{"formula": "Na2HgSiS3Se", "sg": "Cm, No. 8", "xc": "SevenNet-0 (machine-learned potential)", "K_0 [GPa]": 25}
{"formula": "CoAl3", "sg": "P4/mmm, No. 123", "xc": "HSE06", "lowest zone-center optical phonon frequency (negative if imaginary) [cm⁻¹]": 80.57}
{"formula": "Ge4SeTe3", "sg": "P4/mmm, No. 123", "xc": "r²SCAN", "ρ [g/cm^3]": 6.085, "mean nearest-neighbour (NN) spacing [Å]": 2.902, "lattice parameter a [Å]": 4.172, "c [Å]": 11.79, "Ge-site bond length averaged over the 6 nearest neighbours [Å]": 2.950}
{"formula": "lithium iodide", "sg": "P63/mmc, No. 194", "xc": "LDA", "lowest zone-center optical phonon frequency (negative if imaginary) [cm⁻¹]": 27.33, "one-third of the trace of the high-frequency dielectric tensor": 3.648, "isotropically averaged refractive index n(λ → ∞)": 1.910, "extraordinary minus ordinary refractive index": 0.140, "observed": "LiI (Fm-3m): electronic permittivity 3.8 (tabulated); LiI (NaCl type, Fm-3m): refractive index 1.955 (at 589 nm, 291 K)"}